DFT results

potassium hexafluoroarsenate (space group R3̄)
functional: AFQMC on cohesion (against r2SCAN)
AFQMC correction to E_coh: -0.02 eV/atom

sodium yttrium fluoride (space group Pmn2₁)
functional: GGA-PBE
atomic volume: 13.2 Å3/atom

MgW₄Pt₅ (space group P4/m)
functional: GGA-PBE
formation energy: -0.26 eV/atom

Ta₂O₄TeI (space group Pm)
functional: HSE
computed min. direct gap: 0.82 eV

LuMgBC₂ (space group P4/nmm)
functional: r²SCAN
atomic volume: 13.9 Å3/atom

K₂SnAs₂ (space group Ibam)
functional: r2SCAN+rVV10
magnetic moment: 0.00 μB per atom

K₄Li₂Sm₃H₁₀ (space group I4/mmm)
functional: GGA-PBE
atomic volume: 20.0 Å3/atom

MgOs (space group P4/mmm)
functional: r²SCAN
volumetric mass density: 11.51 g/cm^3
cohesive energy Ec: 4.55 eV/atom
total density of states (TDOS) at EF: 0.737 per eV per atom

Cs₂SbBr₆ (space group Fm3̄m)
functional: r²SCAN
computed band gap: 0.00 eV

alpha-strontium aluminate, compare: elements
functional: DFT-LDA
DFT-LDA atomic volume: 13.12 Å3/atom
E_f (LDA): -3.368 eV/atom
observed: volume 13.71 Å³/atom (diffraction), formation enthalpy -554.98 kcal/mol (298 K)

Cs₂PbSn (space group C2/c)
functional: r2SCAN+rVV10
volumetric mass density: 5.12 g/cm^3
formation energy ΔEcp relative to the most competing phases: 19 meV per atom
cohesive energy Ec: 2.44 eV/atom

MnCo2Pt2 (space group C2/m)
functional: r²SCAN
atomic volume: 13.7 Å3/atom

barium nickel tantalate (space group P3̄m1)
functional: r²SCAN
atomic volume: 13.6 Å3/atom
observed: volume 13.53 Å³/atom (diffraction)

AlTaP₂N₆ (space group C2/c)
functional: HSE
computed min. direct gap: 2.16 eV

MgPd (space group P4/mmm)
functional: r2SCAN, harmonic
lowest Γ-point optical phonon frequency (r2SCAN, negative if imaginary): 235 1/cm
r2SCAN wavenumber of the highest optical mode at Γ excluding the non-analytical term: 252 1/cm
ω_min at cell-doubling q-points (r2SCAN, negative if imaginary): 65 1/cm
max. imag. phonon freq. (r2SCAN, listed as negative, 0 if none): 0 1/cm
maximum phonon frequency (r2SCAN): 333 1/cm
phonon DOS centroid (r2SCAN): 183 1/cm

TiAgZn (space group P6₃/mmc)
functional: GGA-PBEsol
magnetic moment: 0.00 μB per atom

CsYMo2O8 (space group P-3m1)
functional: r²SCAN
volumetric mass density: 3.51 g/cm^3
formation energy ΔEcp relative to the most competing phases: 20 meV per atom
cohesive energy Ec: 5.86 eV/atom

lithium tetrafluoroaluminate (space group P2₁/c)
functional: HSE
computed min. direct gap: 10.14 eV
volumetric mass density: 3.08 g/cm^3
formation energy ΔEcp relative to the most competing phases: 18 meV per atom

CoFeF₇ (space group P1̄)
functional: r²SCAN
site magnetic moment (max.): 3.07 μ_B
magnetization: 0.00 T

Hg₂NiWO₆ (space group P1)
functional: r²SCAN
formation energy: -1.26 eV/atom

Ti3Al5Ge2 (space group I4/mmm)
functional: r²SCAN
volumetric mass density: 4.44 g/cm^3
formation energy ΔEcp relative to the most competing phases: 60 meV per atom
cohesive energy Ec: 4.39 eV/atom
total density of states (TDOS) at EF: 0.38 per eV per atom

SnTa2O5Cl2 (space group I4/mmm)
functional: r2SCAN+rVV10
elastic shear modulus: 40.4 GPa
Young's modulus: 97.6 GPa

PbLa₂Se₄ (space group I4̄2d)
functional: r2SCAN with spin-orbit coupling
r²SCAN spin-splitting energy ΔE at the VBM: 20 meV
CB-edge spin splitting Δc from r2SCAN: 19 meV
valley splitting at the valence band maximum (r2SCAN): 20 meV

W₁₂P₇ (space group P6̄)
functional: GGA-PBE
volumetric mass density: 14.48 g/cm^3
formation energy ΔEcp relative to the most competing phases: 170 meV per atom
cohesive energy Ec: 6.72 eV/atom
total density of states (TDOS) at EF: 0.50 per eV per atom